First-principles data

Sc2S2Te (Immm) / GLLB-SC / calculated E<sub>gap</sub> 1.84 eV
monoclinic Nb<sub>2</sub>O<sub>5</sub> (niobium(V) oxide) (#12), +3% uniaxial strain along [001] / GGA-PBEsol (remark: without LO-TO splitting) / ω<sub>max</sub>(Γ) 948 cm^-1; vs lab value: unstrained Nb2O5 (N, C2/m): highest zone-centre phonon 995 cm⁻¹ (298 K)
cubic SrYGa<sub>4</sub> (#216) / r2SCAN+D3(BJ) / mean atomic volume 20.4 Å³/atom
BaGaAlSe4 (P4/nbm) / GGA-PBEsol / C<sub>33</sub> 79.04 GPa / C<sub>44</sub> 15.59 GPa / ω<sub>max</sub>(Γ) of the simulation cell 388.4 cm^-1 / ν (Hill average) 0.268 / longitudinal sound speed in the polycrystalline material 3.359 km/s / polycrystalline transverse sound velocity 1.891 km/s
orthorhombic CuAu<sub>5</sub> (#65) / HSE06 / formation energy -0.03 eV atom⁻¹
RaZrO3 (Pm-3m) / GGA-PBEsol / static ε<sub>r</sub> 53.4
Cs2RbAuC4N4 (Cc) / r²SCAN / ω<sub>max</sub>(Γ) of the simulation cell 2139 cm^-1 / mixing energy relative to Cs<sub>3</sub>AuC<sub>4</sub>N<sub>4</sub> and Rb<sub>3</sub>AuC<sub>4</sub>N<sub>4</sub> in the R3c structure 1.313 meV atom⁻¹
tetragonal Hf<sub>2</sub>ZrRh (#123), +0.8% uniaxial strain along [110] / rVV10 / calculated E<sub>gap</sub> 0.00 eV
monoclinic RbSiH<sub>2</sub> (#5) / r²SCAN / lowest optical phonon frequency at Γ (imaginary shown as negative) 56.67 cm^-1 / average electronic part of the relative permittivity 3.181 / isotropically averaged refractive index n(λ → ∞) 1.784
cubic TlI (thallium(I) iodide) (#225) / DD-r2SCANH / calculated E<sub>gap</sub> 3.33 eV; vs lab value: TlI (Cmcm): band gap 2.87 eV (single crystal, 2 K, polarised reflectance)
orthorhombic Cs<sub>3</sub>TaS<sub>2</sub>Se<sub>2</sub> (#42), +2% biaxial strain in the (001) plane, other dimensions held / LDA / calculated E<sub>gap</sub> 2.36 eV
hexagonal V<sub>4</sub>GePN<sub>2</sub> (#187) / r2SCAN+rVV10 / mean atomic volume 11.2 Å³/atom
cubic ZrNbMoRu (#216) / HSE06 / mean atomic volume 16.7 Å³/atom
rhombohedral ZnGeN<sub>2</sub> (zinc germanium nitride) (#166) / GGA-PBEsol (remark: doubtful) / average electronic part of the relative permittivity 8.635 / isotropically averaged refractive index n(λ → ∞) 2.938; vs lab value: ZnGeN2 (alloy, P63mc): refractive index 2.35 (film, at 632.8 nm, rutile prism coupling)
orthorhombic In<sub>2</sub>H<sub>2</sub>I<sub>3</sub>Br (#42) / GGA-PBEsol / electron effective mass m* 0.21 m_e
tetragonal YCuMnGe<sub>2</sub> (#119), -0.75% uniaxial strain along [110] / r²SCAN / mean atomic volume 17.4 Å³/atom